Simulation summary

Compound & Symmetry & Case & experiment & Method & Remark & Result \\
\hline
GaBP2 & P-6m2 & - & - & LDA & - & calculated band gap E$_{g}$ 0.00 eV \\
monoclinic Ge$_{5}$Si$_{3}$ & No. 8 & (001)-plane biaxial strain: -1.5% & - & PET-OMAD-S (machine-learned potential) & - & energy relative to the unstrained structure 4.757 meV per atom; avg. in-plane stress (+ = tension) -2.384 GPa \\
rock salt AlP & No. 225 & - & - & GFN1-xTB (tight binding) & - & cell volume per atom 17.4 Å³/atom \\
rhombohedral Ga$_{4}$BAs$_{2}$Sb$_{3}$ & No. 160 & - & - & PBE & doubtful & DOS within ~0.2 eV of E$_{F}$ 0.034 states/eV per atom \\
rhombohedral In$_{2}$Ga$_{3}$P$_{5}$ & No. 160 & - & Ga0.6In0.4P (alloy, F-43m): optical gap = 1.85 eV (continuous film 3-3.5 nm thick on GaP(111), ion-implanted and annealed, light absorption edge extrapolation) & PBEsol0 & - & calculated band gap E$_{g}$ 2.28 eV \\
Cs2PbSnCl6 & P4/mmm & - & - & PBE & - & density 3.636 g/cm³; ⟨d$_{NN}$⟩ 3.061 Å; a 5.681 Å; c-axis length 11.38 Å; average Cl-site bond length (2 nearest neighbors) 2.842 Å \\
cubic NiSi$_{2}$ & No. 225 & (001)-plane biaxial strain: +1.2% & unstrained NiSi2 (cubic, Fm-3m): density = 4.83 g/cm³ (298 K) & PBE & - & density 4.678 g/cm³; ⟨d$_{NN}$⟩ 2.366 Å; smallest first-neighbour distance of silicon 2.366 Å; longest center-to-vertex distance in the Si coordination polyhedron 2.366 Å; strain along the (001) plane normal -1.657 % \\
HfZrN2 & Pmma & -2.4% biaxial strain in the (010) plane & - & PET-MAD-S 1.6 (machine-learned potential) & - & energy relative to the unstrained structure 24.38 meV per atom; avg. in-plane stress (+ = tension) -14.36 GPa \\
InGa4AsSb4 & R3m & +1% biaxial strain in the (11-20) plane & - & PBE & - & strain along the (11-20) plane normal -0.580 % \\
ZnIn2SiO6 & R-3 & +3% biaxial strain in the (0001) plane & - & PBE & doubtful & m$_{h}$* (harmonic average over directions) 2.148 m0 \\
Zn5Ge & R32 & +2.25% biaxial strain in the (0001) plane & - & PET-OMat-S (machine-learned potential) & doubtful: it relaxed to a cell whose proportions differ from the given one's by over 8% & cell volume per atom 16.4 Å³/atom \\
monoclinic Y$_{2}$O$_{3}$ & No. 11 & (010)-plane biaxial strain: +1.5% & unstrained Y2O3 (Ia-3): volume = 14.91 Å³/atom (diffraction) & LDA & - & cell volume per atom 13.3 Å³/atom \\
monoclinic LaScAlBiO$_{6}$ & No. 6 & - & - & LDA & - & electron effective mass 1.01 m0 \\
Na2MgCd & P63/mmc & - & - & LDA & without LO-TO splitting & ω$_{max}$(Γ) 207 cm-1 \\
tetragonal AgGaS$_{2}$ & - & under an applied pressure of 4 GPa & AgGaS2 (I-42d) at ambient pressure: volume = 21.15 Å³/atom (diffraction) & LDA & - & cell volume per atom 19.7 Å³/atom \\
InAuO & P4/mmm & - & - & PBE & - & formation energy from the elements 0.03 eV/atom \\
In2SSe2 & P-3m1 & -2% biaxial strain in the (0001) plane & - & PBE+D3(BJ) & - & energy relative to the unstrained structure 6.962 meV per atom; avg. in-plane stress (+ = tension) -2.314 GPa \\
rock salt InP & - & - & InP (F-43m): formation enthalpy = -88.7 kJ/mol, or -0.46 eV/atom (298 K) & r2SCAN & doubtful: it includes the strain energy of another functional's geometry & formation energy from the elements -0.11 eV/atom \\
monoclinic NaLi$_{2}$Bi$_{3}$S$_{6}$ & No. 12 & (010)-plane biaxial strain: +3% & - & PBEsol & doubtful & m$_{h}$* (harmonic average over directions) 0.590 m0 \\
Mo3ReS8 & Imm2 & at 2 GPa & - & PBE+D3(BJ) & - & DOS within ~0.4 eV of E$_{F}$ 0.241 states/eV per atom \\
orthorhombic SnGeSi$_{2}$O$_{8}$ & No. 47 & - & - & rigid-ion Morse (force field) & - & cell volume per atom 9.5 Å³/atom \\
monoclinic CoNiGeSi & No. 11 & uniaxial ε_[001] = +2.25%, ε$_{⊥}$ = 0 & - & PBE & - & DOS within ~0.2 eV of E$_{F}$ 0.385 states/eV per atom \\
tetragonal SnSi$_{3}$O$_{8}$ & No. 115 & - & - & r2SCAN & - & cell volume per atom 19.3 Å³/atom \\
cubic Laves phase LaAl$_{2}$ & No. 227 & - & C11 = 144 GPa & r2SCAN & - & DOS within ~0.2 eV of E$_{F}$ 0.582 states/eV per atom; Voigt–Reuss–Hill shear modulus 49.25 GPa; Young's modulus (Voigt–Reuss–Hill average) 119.8 GPa; C$_{11}$ 147.3 GPa; C$_{12}$ 32.15 GPa; C$_{44}$ 44.37 GPa \\